FeTeSe (Pmn2₁, no. 31), +1% biaxial strain in the (001) plane by PET-OMat-S (machine-learned potential) -> atomic volume 19.2 Å³ per atom
Ca₂TiCrO₆ (P4/mmm, no. 123) by r2SCAN -> D(EF) 0.328 states/eV per atom, spin polarization ratio near the Fermi energy 100 %, highest spin magnetic moment among all atomic sites 1.623 Bohr magnetons
TaVO₅ (I4mm, no. 107), at 12 GPa by rev-vdW-DF2 -> atomic volume 15.6 Å³ per atom; vs expt.: TaVO5 (Pnma) at ambient pressure: volume = 16.19 Å³/atom (diffraction)
Hf₂ZrTiO₈ (P-4m2, no. 115) by PW91 -> calculated lowest direct band-gap energy E_dir 2.294 eV
GaAlN₂O₈ (C2, no. 5), -0.8% biaxial strain in the (001) plane by PBE -> strain energy Es 0.557 meV per atom, ⟨σ∥⟩ (tension positive) -0.632 GPa
Ge3Si5 (P3m1) by mBJ -> calculated lowest direct band-gap energy E_dir 0.927 eV
TlInBi₂ (P4/mmm, no. 123) by PBEsol -> lattice parameter a 4.018 Å, c 7.243 Å, crystal density 10.47 g/cm3, nearest-neighbor distance averaged over all atoms 3.314 Å
V₃MoO₆ (R3, no. 146) by LDA -> calculated bandgap 0.00 eV